DFT results

crystal & symmetry & system & method & remark & result & experiment \\
\hline
Zn$_2$Th$_5$As$_2$N$_6$ & R$\bar{3}$m & - & r2SCAN & - & mean atomic volume 18.6 Å³/atom & - \\
configuration 440080 of the (+1 C, +1 N, +1 H, −1 O) defect in m-ZrO$_2$ & - & - & r2SCAN & - & E − E$_{initial}$ -0.60 eV & - \\
Cs2CdCl4 & I4/mmm & - & LDA & - & calculated energy gap 3.06 eV & Cs2CdCl4 (Ruddlesden-Popper n=1, I4/mmm): optical gap 4.91 eV (nanostructure, 11 nm, diffuse reflectance UV-vis) \\
ZrNCl & R-3m & (0001) surface & r2SCAN+D4 & - & valence band maximum below the vacuum level 6.88 eV & - \\
10^17 cm⁻³ Be-doped BAs from growth at 900 °C and anion share 1 & - & - & HSE (25% exact exchange, 33% in cubic BN) defect energies in mass action & an upper limit & common logarithm of the compensating charge per cubic centimetre 12 & - \\
B-Ta$_2$O$_5$ & - & - & DD-r2SCANH with spin-orbit coupling & - & calculated energy gap 5.29 eV & Ta2O5 (phase not stated): band gap 3.9 eV \\
K$_2$CuRhCl$_6$ & R$\bar{3}$ & temperature: 600, doping: 20 & r2SCAN & - & dual-sign Seebeck coefficient at 600 K -125 uV/K & - \\
Al$_2$TeO$_6$ & P4$_2$/mnm & - & r2SCAN & - & formation energy per atom -2.38 eV atom⁻¹ & - \\